Simulation summary

According to r2SCAN+rVV10, BaZrSe3 (barium zirconium selenide) (P-1, triclinic) has a cell volume per atom of 30.0 A^3/atom.
According to r2SCAN+rVV10, O4PbTa (P2/c, monoclinic) has a computed minimum vertical gap between the valence and conduction bands of 0.43 eV.
According to r²SCAN, MnNi3O8Zn2 (R-3m, rhombohedral) has a calculated density of 5.85 g/cm3, a signed distance to the hull of all other phases (positive above) of 9 meV per atom, a crystal binding energy relative to isolated atoms of 4.56 eV atom⁻¹ and a total density of states (TDOS) at E_F of 0.30 per eV per atom.
According to r2SCAN+rVV10, H4O7P2 (P1, triclinic) has a calculated density of 1.93 g/cm3 and a crystal binding energy relative to isolated atoms of 4.52 eV atom⁻¹.
According to HSE, Cs2F6Th (P-3, trigonal) has a ΔH_f of -3.67 eV atom⁻¹.
At the r²SCAN level, tetragonal CrB (I41/amd) shows an elastic shear modulus of 243 GPa and a Young modulus of 563 GPa.
At the r²SCAN level, Pr2FeCrO6 (P21/c) (remark: 4f moments left out) shows a total magnetic moment per atom of 0.20 μB/atom.
At the r²SCAN level, LiAlH4 (lithium aluminum hydride) (P2_1/c, monoclinic) shows a ΔH_f of -0.23 eV atom⁻¹. Experimentally, LiAlH4 (monoclinic, P21/c) has a formation enthalpy of -117 kJ/mol (298.15 K).
At the HSE level, AgAsBa (P6_3/mmc, hexagonal) shows a computed minimum vertical gap between the valence and conduction bands of 0.59 eV, a calculated density of 6.34 g/cm3 and a signed distance to the hull of all other phases (positive above) of -98 meV per atom.
According to GW (G0W0@r2SCAN), pure-silica chabazite (SiO2) (R-3m, rhombohedral) (start: r²SCAN) has a computed band gap of 10.10 eV. Experimentally, SiO2 (amorphous, fused silica) has a band gap of 9.0 eV (298 K).
According to r²SCAN, MnRh3C (Pm-3m) has a largest site-resolved magnetic moment of 4.35 μ_B, a saturation magnetization of 1.00 T, an abs(P(E_F)) of 0.0 % and an energetic preference for ferromagnetism over the lowest-lying alternative ordering of 45.6 meV per magnetic atom.
According to r2SCAN+U, MnSO4 (I41/a) has a largest site-resolved magnetic moment of 4.31 μ_B, a saturation magnetization of 0.00 T and an energetic preference for ferromagnetism over the lowest-lying alternative ordering of -2 meV per magnetic atom. Measurements on MnSO4 (Cmcm) find an ordered moment of 4.8 μB (for Mn, at 4.2 K, by neutron diffraction, on a polycrystal).